Sr₂PbSnF₈ (space group #99) (using the Ba₂PbSnF₈ cell parameters) was studied in HSE06@PBE, where its calculated E_g (direct) equals 4.447 eV.

CuTaTe3 (space group Amm2) was studied in PBE, where its N(E) within ~0.2 eV of E_F equals 0.601 states/eV per atom.

SrCl₂ (space group #136) was studied in r2SCAN, where its mean electronic dielectric constant ε_∞ equals 2.464, its long-wavelength refractive index n_∞ averaged over polarisation directions equals 1.570 and its optical birefringence (extraordinary minus ordinary) equals 0.029. When SrCl2 (Fm-3m) is measured, the refractive index is 1.6. When SrCl2 (fluorite, Fm-3m) is measured, the electronic permittivity is 2.72 (low temperature).

Within PBE+U, Cs₂RbGdCl₆ (space group #225) is found to have a cell length a of 11.64 Å.

CuPt-ordered InGaSb₂ (-0.75% equibiaxial strain in (0001)) was studied in PET-OMat-S (machine-learned potential), where its lowest ω_opt(Γ) (< 0 if imaginary) equals 31.41 cm⁻¹.

CdZnTe₂ (space group #156) (-1% equibiaxial strain in (0001)) was studied in PET-MAD-S 1.6 (machine-learned potential), where its strain energy equals 1.528 meV/atom and its half-trace of the in-plane stress tensor (compression negative) equals -0.790 GPa.

Within optB86b-vdW, an isolated sheet of MoWSe₄ is found to have a heat of formation of -0.54 eV per atom.

Cs4BiTaCl12 (space group R-3m) was studied in PBE+D3(BJ), where its atomic volume equals 32.7 Å3/atom.

Pb₂MgS₂Se (space group #164) (+3% equibiaxial strain in (0001)) was studied in GW (G₀W₀@LDA), where its calculated E_g (direct) equals 1.180 eV.

AgIn (space group #166) (+1% equibiaxial strain in (0001)) was studied in LDA, where its calculated energy band gap equals 0.00 eV.

Within PBEsol, Ga₄AlP₅ (space group #82) (using the Ga₄AlAs₅ cell parameters) is found to have an average nearest-neighbor distance ⟨d_NN⟩ of 2.453 Å and an average P-site bond length (4 nearest neighbors) of 2.454 Å.

Within LDA, Hg₁₁Ga₄P₄Cl₁₆ (space group #12) (under uniaxial strain of -1% in the [001] direction) is found to have a longest Ga bond length in the first coordination shell of 2.189 Å and a mean transverse normal strain of 0.519 %.

FeCoNi (space group #156) was studied in PBE, where its total magnetic moment per atom equals 1.60 μ_B/atom. Experimentally, Fe0.333Co0.333Ni0.333 (alloy, Fm-3m) has a saturation moment per atom of 1.702 μB (5 K, SQUID magnetometry).

Sr₂ZrRuO₆ (space group #87) was studied in LDA, where its atomic volume equals 12.5 Å3/atom.

LiOH (space group #129) (+1% equibiaxial strain in (001)) was studied in PBE+D3(BJ), where its cell length a equals 3.541 Å, its length of lattice vector c equals 4.016 Å, its crystallographic density D_x equals 1.579 g cm⁻³, its average nearest-neighbor distance ⟨d_NN⟩ equals 1.298 Å, its shortest bond length from H to its first coordination sphere equals 0.970 Å and its longest H bond length in the first coordination shell equals 0.970 Å. In the lab, unstrained LiOH (P4/nmm) shows a density of 1.45 g/cm³ (298 K). In the lab, unstrained LiOH (PbO type, P4/nmm) shows a = 3.56 Å.

Within PBEsol, ZrMoO₅ (space group #107) (under 12 GPa pressure) is found to have an atomic volume of 14.9 Å3/atom.

Ga₃AlAsSb₃ (space group #160) (+3% equibiaxial strain in (0001)) was studied in PBEsol, where its lattice strain perpendicular to the (0001) planes equals -1.433 %.

Within PBE, α-Sn (space group #227) is found to have an atomic volume of 37.2 Å3/atom. When Sn (Fd-3m) is measured, the volume is 34.19 Å³/atom (diffraction).

An isolated sheet of SnCdSSe was studied in AM05 (remark: without LO-TO splitting), where its maximum zone-center phonon frequency (no LO-TO splitting) equals 262 cm⁻¹.

Within r2SCAN, In₅Al₃N₈ (space group #156) is found to have an atomic volume of 13.6 Å3/atom.

Li6CSe (space group P-6m2) was studied in PBEsol (remark: doubtful), where its atomic volume equals 13.0 Å3/atom.

ZrGe₂ (space group #70) (using the TiGe₂ cell parameters) was studied in PBEsol, where its N(E) within ~0.2 eV of E_F equals 0.292 states/eV per atom.

Li₂PbGeS₄ (space group #113) was studied in r2SCAN, where its crystallographic density D_x equals 3.922 g cm⁻³, its average nearest-neighbor distance ⟨d_NN⟩ equals 2.418 Å, its cell length a equals 5.823 Å and its length of lattice vector c equals 10.54 Å. Measurements on Li2PbGeS4 (tetragonal, I-42m) find a density of 4.244 g/cm³ (173 K, calculated from X-ray cell).

Within PBE, Y3Sc2InN6 (space group P3m1) (-0.5% biaxial strain in the (0001) plane) is found to have a lattice strain perpendicular to the (0001) planes of 0.248 %.

Sn2Ge5Si (space group R3m) was studied in PBEsol, where its heat of formation equals 0.06 eV per atom.

Within HSE06, Al8P3As5 (space group P2) is found to have a calculated energy band gap of 2.08 eV.

Within PBE+D3(BJ), LiAlTe₂ (space group #38) is found to have a heat of formation of -0.48 eV per atom.

Within LDA, Ga₃AlP₄ (space group #156) (under uniaxial strain of +1% in the [0001] direction) is found to have an orientationally averaged effective hole mass (harmonic average) of 0.275 mₑ, a strain energy of 1.079 meV/atom and a uniaxial stress (+ tensile, − compressive) of 1.727 GPa.

Within PBEsol, Ge₃Si (space group #8) (-3% equibiaxial strain in (001)) is found to have an atomic volume of 21.3 Å3/atom.

Within PBE, TaN (space group #194) is found to have a N(E) within ~0.2 eV of E_F of 0.161 states/eV per atom.

ZrW₅N₆ (space group #162) was studied in PET-OMAD-S (machine-learned potential), where its atomic volume equals 10.3 Å3/atom.

Within WC, CsSbSe₂ (space group #13) is found to have a m_e* of 0.57 mₑ.